DFT results

At the MACE-MPA-0 (machine-learned potential) level, ZrNbVN3 (P6322) shows a lowest q = 0 optical phonon frequency ν_opt (minus sign if imaginary) of 106.0 cm⁻¹. According to HISS+SOC, ordered TiW0.5Mo0.5SSe3 (Pmm2) has a calculated E_gap of 0.0 eV. At the DFT (PBEsol) level, Nb3Rh2Pt (P4/mmm) shows an incompressibility of 248 GPa. At the r2SCAN meta-GGA level, KNa2SbS2Se2 (Fmm2) shows a volumetric mass density of 3.267 g/cm³, a mean NN distance of 2.611 Å, an a-axis length of 9.709 Å, a b-axis lattice constant of 10.92 Å, a unit-cell edge length c of 8.222 Å and an average nearest-neighbor distance around Na (CN = 6) of 3.092 Å. At the PET-OMat-S+D3(BJ) (machine-learned potential) level, ordered In2Se2.5S0.5 (Cm) (remark: without LO-TO splitting) shows a highest Γ-point phonon frequency of 279 cm⁻¹. According to HSE06 hybrid DFT, YGdAl4 (F-43m) has a lowest q = 0 optical phonon frequency ν_opt (minus sign if imaginary) of 132.6 cm⁻¹. When KZnSb (P63/mmc) is measured, the volume is 31.24 Å³/atom (diffraction). At the DFT (PBEsol) level, KZnSb (P63/mmc) shows a volume per atom of 30 A^3/atom. According to HSE06 hybrid DFT, Gd3HfO (P-4m2) (remark: doubtful: the cells may be in different spin or electronic states, so their differences needn't come from the stated change) has an E_form of -1.0 eV per atom. According to HSE06 hybrid DFT, RbKLiP (P63mc) has an elastic stiffness c13 of 7.04 GPa, an elastic stiffness c33 of 4.51 GPa, an elastic stiffness c44 of 8.29 GPa, a Hill-averaged Poisson ratio of 0.239, a longitudinal acoustic velocity (polycrystalline average) of 2.807 km/s and a transverse sound velocity v_t of the polycrystalline aggregate of 1.644 km/s. At the RPA@r²SCAN level, Ru2CuAl (Fm-3m) shows an E_form of -0.1 eV per atom. In experiments on SrSiO3 (monoclinic) at ambient pressure, the refractive index is 1.599 (at 589 nm, smaller of two listed indices). At the DFT (PBEsol) level, cubic perovskite SrSiO3 (at 5 gigapascals) shows a lowest q = 0 optical phonon frequency ν_opt (minus sign if imaginary) of 254.3 cm⁻¹, an average electronic part of the relative permittivity of 3.954, a directionally averaged long-wavelength refractive index of 1.988 and an optical anisotropy Δn (n_e − n_o) of 0.000. At the vdW-DF-cx level, AgAu2TlTiS4 (P-42m) shows a volume per atom of 24 A^3/atom. According to DFT (PBEsol), CoPt4Ni (P4/mmm) (+2.25% uniaxial deformation along [100], cell otherwise fixed) has a magnetization M of 0.7 Bohr magnetons per atom. At the HISS level, Pt2AuHg3 (P4/mmm) (at 3 GPa) shows a calculated E_gap of 0.0 eV. At the PET-MAD-S 1.6 (machine-learned potential) level, Al3Au4Zn (P4/mmm) shows an elastic stiffness c11 of 115.5 GPa, an elastic stiffness c12 of 111.8 GPa, an elastic stiffness c13 of 126.5 GPa, an elastic stiffness c33 of 153.1 GPa and an elastic stiffness c44 of 23.80 GPa. At the DFT (PBEsol) level, AlB4N5 (I-4) (at 8 gigapascals) shows a lowest q = 0 optical phonon frequency ν_opt (minus sign if imaginary) of 455.8 cm⁻¹, a lattice thermal conductivity (κ_xx + κ_yy + κ_zz)/3 at room temperature of 215.9 W/mK, a lattice thermal conductivity κ_⊥ (normal to c) at room temperature of 216.5 W/mK, a c-axis lattice thermal conductivity at room temperature of 214.8 W/mK and an average κ_L at room temperature (isotopically pure) of 233.2 W/mK. According to DFT (PBEsol), In5AlP6 (P-4m2) has a CBM effective mass of 0.08 m0. According to r2SCAN meta-GGA, ordered CdPbSe0.5S1.5 (C2) has an E_form of -0.7 eV per atom. At the PET-MAD-S 1.6 (machine-learned potential) level, InAl5AsSb5 (P3m1) (-1.5% biaxial strain in the (11-20) plane) shows a volume per atom of 29 A^3/atom. According to SevenNet-0 (machine-learned potential), MnNiCu2 (I4/mmm) has an elastic stiffness c44 of 57.44 GPa, a Hill-averaged Poisson ratio of 0.349, a longitudinal acoustic velocity (polycrystalline average) of 4.755 km/s, a transverse sound velocity v_t of the polycrystalline aggregate of 2.292 km/s and an elastic-constant Debye temperature T_D of 333.8 K. According to HSE06 hybrid DFT, Ni2As (P4/nmm) (remark: doubtful: it includes the strain energy of another functional's geometry) has an E_form of -0.3 eV per atom. At the r2SCAN meta-GGA level, Al4CN2O (I-42m) shows a volume per atom of 11 A^3/atom. At the r2SCAN meta-GGA level, Mg2NH (R-3m) shows a volumetric mass density of 2.054 g/cm³, a mean NN distance of 1.886 Å, an a-axis length of 3.255 Å, a unit-cell edge length c of 16.82 Å and an average nearest-neighbor distance at the 6-coordinate N site of 2.127 Å. According to PBEsol+DMFT, MnCuGa (P63/mmc) has a highest long-lived on-site d-electron moment in the paramagnetic (PM) phase of 3.031 μ_B and a maximum equal-time d-shell moment of 3.301 μ_B. At the r²SCAN+SOC level, Zr2NbSi2 (P4/mbm) shows a density of states within about 0.2 eV of the Fermi energy of 0.391 states/eV per atom. According to r2SCAN meta-GGA, ReVB2 (Amm2) (remark: without LO-TO splitting) has a highest Γ-point phonon frequency of 745 cm⁻¹. At the r2SCAN meta-GGA level, MgZr2Sn (P4/mmm) shows an a-axis length of 4.387 Å, a unit-cell edge length c of 4.519 Å, a volumetric mass density of 6.216 g/cm³ and a mean NN distance of 3.102 Å. According to PBEsol on HSE06 bands with spin–orbit coupling, CdI2-type HfS2 has a one-third of the trace of the electron mobility tensor at room temperature of 29.17 cm2/V·s, a μ_n (⊥ c, T = 300 K) of 37.53 cm2/V·s, a μ_n (∥ c, T = 300 K) of 12.47 cm2/V·s, a longitudinal electron mobility (parallel to stress, 300 K) of 37.53 cm2/V·s, a mean electron mobility transverse to the applied stress at room temperature of 25.00 cm2/V·s and a hole mobility at room temperature averaged over x, y and z of 21.81 cm2/V·s. At the PBEsol+D3(BJ) level, BiTeF (P3m1) (remark: doubtful: it relaxed to a cell whose proportions differ from the given one's by over 8%) shows an E_form of -1.1 eV per atom. According to DFT-LDA, Ti6Nb2MoNi3 (Cmmm) has a density of states within about 0.4 eV of the Fermi energy of 1.112 states/eV per atom. When unstrained BeO (wurtzite, P63mc) is measured, the band gap is 10.6 eV. At the DD-r²SCANH level, wurtzite BeO (P63mc) (+2% strain applied along the [11-20] axis) shows a calculated E_gap of 11.3 eV. According to r2SCAN meta-GGA, B20 CoSi (-1.2% strain applied along the [110] axis) has a volume per atom of 10 A^3/atom.